{"compound": "Ga2TeSe", "space_group": "P-6m2", "system": "at 2 GPa", "method": "PBE+D3(BJ)", "volume [Å³ per atom]": 26}
{"compound": "rhombohedral ordered Mg0.5Zn0.5HfO3", "space_group": "No. 146", "system": "under biaxial strain of -1.6% in the (0001) plane", "method": "PW91", "calculated smallest direct gap [eV]": 4.853}
{"compound": "orthorhombic AgLi", "space_group": "No. 63", "method": "PBEsol", "density of states within about 0.2 eV of the Fermi level [states/eV per atom]": 0.270, "mean Fermi velocity [10⁵ m/s]": 9.624}
{"compound": "tetragonal ordered Na3OBr0.5I0.5", "space_group": "No. 123", "system": "under biaxial strain of -0.5% in the (100) plane", "method": "PBE", "hole mass (harmonic mean over directions) [m_e]": 1.371, "energy relative to the unstrained cell [meV/atom]": 0.237, "mean in-plane stress, positive in tension [GPa]": -0.332}
{"compound": "monoclinic ordered Mg0.25Cd0.25Zn0.5O", "space_group": "No. 6", "system": "strained +4.5% in shear between [100] and [010]", "method": "r2SCAN+D3(BJ)", "hole mass (harmonic mean over directions) [m_e]": 0.714}
{"compound": "rhombohedral MoN2Zr", "space_group": "No. 166", "method": "PBE", "density [g/cm³]": 8.048, "mean distance to the nearest neighbour [Å]": 2.228, "lattice constant a [Å]": 3.197, "lattice constant c [Å]": 15.04, "mean distance from the Zr site to its 6 nearest neighbours [Å]": 2.238}
{"compound": "PbCr2O4", "space_group": "Ama2", "method": "PBE+U", "largest spin moment on one atom [μB]": 2.960}
{"compound": "CsAuBr3", "space_group": "C2/m", "method": "HSE06", "calculated band gap [eV]": 1.1, "experiment": "CsAuBr3 (I4/mmm): band gap = 1.6 eV"}
{"compound": "Zn4Sn2SiGeO12", "space_group": "R3", "system": "at 10 GPa", "method": "PBE", "lattice constant a [Å]": 5.101, "lattice constant c [Å]": 26.61, "density [g/cm³]": 6.577, "mean distance to the nearest neighbour [Å]": 1.894, "shortest distance from Zn to its first shell of neighbours [Å]": 1.954, "longest distance from Zn to its first shell of neighbours [Å]": 1.992}
{"compound": "rock-salt CdTe", "space_group": "Fm-3m", "system": "-3% biaxial strain in the (001) plane", "method": "rSCAN", "volume [Å³ per atom]": 27, "experiment": "unstrained CdTe (F-43m): volume = 34.01 Å³/atom (diffraction)"}
{"compound": "RuPdSi2", "space_group": "P21", "method": "PBEsol", "mean distance from the Ru site to its 13 nearest neighbours [Å]": 2.703}
{"compound": "TaNbN2", "space_group": "P3m1", "method": "PBE", "volume [Å³ per atom]": 13}
{"compound": "calcite-type BGaO3", "space_group": "No. 167", "method": "PBEsol", "remark": "without LO-TO splitting", "top optical phonon [cm⁻¹]": 1232}
{"compound": "Na2TaNbO6", "space_group": "R3", "method": "PBE", "energy of formation [eV per atom]": -2.6}
{"compound": "CdHgSe2", "space_group": "P-4m2", "method": "PBE+D3(BJ)", "volume [Å³ per atom]": 29}
{"compound": "trigonal ordered Ge0.5Si0.5O2", "space_group": "No. 164", "system": "6 GPa", "method": "PBE", "change in volume [%]": -4.285}